Relaxed structures from a DFT study of As on Se's site in GeSe (Pnma)

They can include metastable forms and reference structures, such as a clean host or a free molecule. Learned potentials proposed many of the starting structures, and made any amorphous part.

A periodic cell (AsGe24Se23, charge +1), relaxed in r2SCAN+rVV10:
48
Lattice="0 -3.7969 -9.0978 0 -11.3908 0 -10.9665 0 -4.5489" pbc="T T T"
Ge -9.624 -6.614 -13.066
Se -9.079 -12.336 -11.464
Se -9.161 -8.529 -11.478
Se -9.087 -4.706 -11.45
Ge -6.692 -8.457 -10.755
Ge -6.62 -12.31 -10.649
Ge -6.59 -4.617 -10.646
Ge -1.346 -12.388 -9.608
Ge -1.331 -8.587 -9.611
Ge -1.371 -4.78 -9.601
Se -7.146 -10.349 -9.105
Se -7.157 -6.583 -9.093
Se -3.807 -12.432 -8.979
Se -3.783 -8.637 -8.982
Se -3.823 -4.83 -8.971
As -7.185 -2.765 -9.013
Ge -9.661 -10.381 -8.662
Ge -9.675 -6.597 -8.656
Ge -9.651 -2.787 -8.623
Ge -4.141 -10.536 -7.305
Ge -4.127 -6.755 -7.296
Ge -4.118 -2.943 -7.276
Se -9.422 -12.278 -6.963
Se -9.366 -8.493 -6.97
Se -9.402 -4.693 -6.964
Se -1.661 -10.482 -6.721
Se -1.634 -6.678 -6.707
Se -1.633 -2.878 -6.728
Ge -6.961 -12.345 -6.462
Ge -6.938 -4.628 -6.456
Ge -6.878 -8.477 -6.402
Ge -1.329 -12.379 -5.032
Ge -1.333 -8.584 -5.036
Ge -1.307 -4.76 -5.042
Se -7.15 -10.422 -4.773
Se -7.175 -6.56 -4.77
Se -7.186 -2.782 -4.764
Se -3.817 -12.412 -4.511
Se -3.829 -8.597 -4.504
Se -3.795 -4.808 -4.502
Ge -9.574 -10.439 -3.996
Ge -9.587 -6.669 -4.014
Ge -4.229 -10.515 -2.861
Ge -4.206 -6.717 -2.837
Ge -4.219 -2.922 -2.85
Se -1.76 -10.487 -2.171
Se -1.734 -6.694 -2.172
Se -1.764 -2.892 -2.162
